## ferroelectric LiTaO3 (space group R3c)
G0W0+BSE results
binding energy Eb of the lowest-energy direct exciton: 0.565 eV
excitation energy of the lowest-lying bright excitonic state: 5.170 eV
refractive index at 589 nm including excitonic effects: 2.265
experiment: refractive index = 2.176 (trigonal, at 633 nm)

## YNi4Cu (space group F-43m)
HSE results
computed bandgap: 0.00 eV

## alpha-V2O5 (space group Pmmn), (001) biaxial strain, ε∥ = +1%, ε⊥ = 0
r²SCAN results
remark: without LO-TO splitting
top zone-centre optical mode: 1050 1/cm
experiment: unstrained V2O5 (Pmmn): highest zone-centre phonon = 992 cm⁻¹ (Raman spectroscopy)

## Rb2Ca2PAs (space group P4mm)
LDA results
ΔEf: -0.87 eV atom⁻¹

## Ti2FeIr2PdAl2 (space group P-4m2), -2% biaxial strain in the (001) plane
SevenNet-l3i5 (machine-learned potential) results
total energy per atom referenced to zero strain: 1.818 meV/atom
mean in-plane stress σ∥ (positive = tensile): -0.825 GPa

## RbLiBr2 (space group R-3m)
LDA results
volume per atom: 26.9 Å³/atom
experiment: RbLiBr2 (Cmcm): volume = 31.56 Å³/atom (diffraction)

## Zr3TiSi4 (space group Cm)
HSE results
volume per atom: 16.8 Å³/atom

## MgLa2ZrO6 (space group C2/m)
GGA-PBEsol results
remark: doubtful
hole effective mass mh* harmonically averaged over directions: 1.879 m_0

## Tl2ThSnS4 (space group P2/m)
PET-MAD-S 1.6 (machine-learned potential) results
B0: 40 GPa

## K4BeAs2 (space group R-3m)
r²SCAN results
lowest optical phonon frequency at Γ (imaginary shown as negative): 40.19 1/cm
direction-averaged optical dielectric constant: 4.200
n∞ (orientational average): 2.049

## HfSnSi2CGe3 (space group Cm)
r2SCAN+SOC results
ΔEf: 0.22 eV atom⁻¹

## SrScAu2Ga2 (space group P-3m1), constrained to the SrYAu2Ga2 lattice
LDA results
density of electronic states g(E) within roughly 0.2 eV on either side of the Fermi level: 0.476 states/eV per atom

## ScIr2Ga (space group Fm-3m), -2% isotropic strain within the (110) plane
HSE results
remark: without LO-TO splitting
top zone-centre optical mode: 322 1/cm

## cubic Laves phase NbCo2, +2% isotropic strain within the (001) plane
GGA-PBEsol results
remark: without LO-TO splitting
top zone-centre optical mode: 352 1/cm

## delafossite LaCuO2 (space group R-3m), uniaxial strain ∥ [11-20]: +2%
MACE-MPA-0 (machine-learned potential) results
remark: without LO-TO splitting
top zone-centre optical mode: 620 1/cm
experiment: unstrained LaCuO2 (3-layer polytype, R-3m): highest zone-centre phonon = 652 cm⁻¹ (powder, Raman)

## SrLaPt2Zn2 (space group P-3m1)
MACE-MPA-0 (machine-learned potential) results
ΔEf: -0.82 eV atom⁻¹